Simulation summary

Task: estimate the PBE result for ordered Mg0.4Zn0.6O (R3m) ((0001) biaxial strain, ε_∥ = -2.4%, ε_⊥ = 0).
Answer: mean nearest-neighbour distance 1.965 Å, shortest Mg nearest-neighbour distance 1.950 Å and distance from Mg to its farthest first-shell neighbor 1.968 Å

Task: estimate the optB88-vdW result for AuYNa2Cl6 (Fm-3m) (at p = 2 GPa).
Answer: computed direct gap E_g,dir 2.334 eV

Task: estimate the PBE+D3(BJ) result for Mo3NbSe4Te4 (P3m1) (remark: doubtful).
Answer: density of states within about 0.4 eV of the Fermi energy 0.290 states/eV per atom

Task: estimate the SCAN result for fluoroperovskite cesium calcium fluoride.
Answer: E_form -3.77 eV atom⁻¹

Task: estimate the PET-OMAD-S (machine-learned potential) result for an atomically thin sheet of diphosphorus triselenide (uniaxial strain of +1% in the sheet plane, transverse to the shortest primitive vector).
Answer: strain energy 0.472 meV/atom and uniaxial stress (tension positive) 0.329 N/m

Q: What does PBE give for Sr4PdPb (Pmn21) (-3.6% uniaxial strain along [010], other dimensions held)?
A: The mean nearest-neighbour distance is 3.213 Å, the shortest Pb nearest-neighbour distance is 3.370 Å and the distance from Pb to its farthest first-shell neighbor is 3.851 Å.

Q: What does PBEsol give for hexagonal molybdenum phosphide (at p = 5 GPa) (remark: without LO-TO splitting)?
A: The highest-frequency Γ mode without LO–TO splitting is 427 cm-1.
Experimentally, MoP (P-6m2) at ambient pressure has a highest zone-centre phonon of 409 cm⁻¹ (single crystal, Raman at room temperature).

Task: estimate the PBEsol result for Hg3Cd3S5Se (P3m1).
Answer: second-order elastic constant C44 13.46 GPa, Poisson's ratio (Hill) 0.376, longitudinal wave speed c_L in a polycrystal 3.552 km/s, transverse wave speed c_T in a polycrystalline solid 1.583 km/s and Debye temperature from elastic constants 180.1 K